First-principles data

According to r²SCAN, Cd<sub>4</sub>Mg<sub>2</sub>S<sub>5</sub>Te [Cm] has an effective mass of electrons of 0.18 m_e. According to r2SCAN+D3(BJ), a sheet of alpha-MgCl2 [R-3m] (1 layer) has an effective mass of electrons of 0.41 m_e. At the GGA-PBEsol level, Pd<sub>4</sub>Ti<sub>2</sub>ZrSb<sub>4</sub> [I-42m] shows an effective mass of electrons of 0.75 m_e. At the HSE06 level, Ag2SnTe3 [Fdd2] (remark: doubtful: the gap is so narrow that the bands may be inverted) shows an effective mass of electrons of 0.04 m_e. At the SCAN+rVV10 level, Fr2NaInF6 [Fm-3m] shows an effective mass of electrons of 0.46 m_e. At the r2SCAN+rVV10 level, CoOsBaO<sub>6</sub> [P312] shows an effective mass of electrons of 1.59 m_e. At the LAK level, SnHfGeSiO<sub>8</sub> [Imm2] shows an effective mass of electrons of 0.33 m_e. At the r²SCAN level, ZnCu<sub>2</sub>SiS<sub>2</sub>Se<sub>2</sub> [P1] shows an effective mass of electrons of 0.18 m_e. According to TM, KGeO<sub>6</sub>I [P312] has an effective mass of electrons of 0.56 m_e. According to r²SCAN, In2AlGa5B2P10 [Cm] has an effective mass of electrons of 0.20 m_e. According to GGA-PBEsol, CsLu2Br7 [Cmmm] has an effective mass of electrons of 0.78 m_e. At the HSE06 level, Zn<sub>3</sub>Hg<sub>2</sub>CdTe<sub>6</sub> [P31m] shows an effective mass of electrons of 0.08 m_e. According to AM05, Au<sub>6</sub>Rb<sub>4</sub>Cs<sub>2</sub>SbAs<sub>3</sub> [Pm] (remark: doubtful) has an effective mass of electrons of 0.32 m_e. According to r²SCAN, Na2TlPS4 [I-42m] has an effective mass of electrons of 1.38 m_e. According to GGA-PBEsol, GaInSrO<sub>4</sub> [Imma] has an effective mass of electrons of 0.28 m_e. At the GGA-PBEsol level, ZrHf<sub>2</sub>PbO<sub>7</sub> [P2<sub>1</sub>/m] shows an effective mass of electrons of 0.85 m_e. According to BEEF-vdW, SiGeBi2Te6 [P31m] has an effective mass of electrons of 0.13 m_e. According to r²SCAN, ZnMgCd<sub>4</sub>S<sub>6</sub> [P1] has an effective mass of electrons of 0.19 m_e. According to GGA-PBEsol, CsO4Br [I41/amd] has an effective mass of electrons of 0.68 m_e. At the r²SCAN level, ZnN<sub>6</sub> [C2] (remark: doubtful) shows an effective mass of electrons of 1.38 m_e. At the rVV10 level, Mn<sub>2</sub>GeBr<sub>6</sub> [C2/m] (remark: doubtful: differences from other cells or methods may come from unequal k-meshes, smearings or other settings) shows an effective mass of electrons of 1.73 m_e. According to r2SCAN+rVV10, NbMnCdZnO<sub>6</sub> [P1] (remark: doubtful) has an effective mass of electrons of 1.00 m_e. According to rVV10, a nanosheet of beta-copper monoiodide [P-3m1] (3-layer slab) has an effective mass of electrons of 0.25 m_e. According to r2SCAN+D3(BJ), Ga<sub>6</sub>In<sub>2</sub>Se<sub>7</sub>S [Cm] has an effective mass of electrons of 0.16 m_e. According to r²SCAN, AgCuY<sub>2</sub>Se<sub>4</sub> [Pm] has an effective mass of electrons of 0.57 m_e. According to mBEEF, SrO3 [Aea2] has an effective mass of electrons of 1.23 m_e. In experiments on CdSe (F-43m), the electron mass is 0.119 m_e (film, doped, 10.5 nm, 4.2 K, cyclotron resonance). According to BLYP, cubic cadmium(II) selenide [F-43m] has an effective mass of electrons of 0.04 m_e. According to r²SCAN, TiRb<sub>2</sub>BrCl<sub>5</sub> [I4mm] (remark: doubtful) has an effective mass of electrons of 2.56 m_e. According to HSE06, K4ZnSb2 [R-3m] has an effective mass of electrons of 0.24 m_e. At the HSE06+D3(BJ) level, a nanosheet of W<sub>2</sub>S<sub>3</sub>Te [C2/m] (2-layer slab) shows an effective mass of electrons of 0.40 m_e. According to GGA-PBEsol, TlLaCu2Cl6 [R-3] (remark: doubtful) has an effective mass of electrons of 6.51 m_e. At the r2SCAN+rVV10 level, IrAlF6 [R-3] shows an effective mass of electrons of 4.07 m_e.